Computed values

Within GGA-PBEsol, Rb<sub>2</sub>SBr<sub>4</sub> (space group No. 139) (shear strain of +4.5% between the [100] and [001] directions) (remark: doubtful) is found to have an electron band mass of 0.64 m0.
monoclinic AlNbO4 (space group C2/m) (+1.5% uniaxial strain along [010], other dimensions held) was studied in r²SCAN (remark: doubtful), where its electron band mass equals 1.36 m0.
zinc blende CdSe (+2.25% uniaxial deformation along [111]) was studied in HSE, where its electron band mass equals 0.11 m0. As measured, CdSe (F-43m) has an electron mass of 0.119 m_e (film, doped, 10.5 nm, 4.2 K, cyclotron resonance).
Ga<sub>2</sub>ScBN<sub>4</sub> (space group No. 160) was studied in mTASK, where its electron band mass equals 0.23 m0.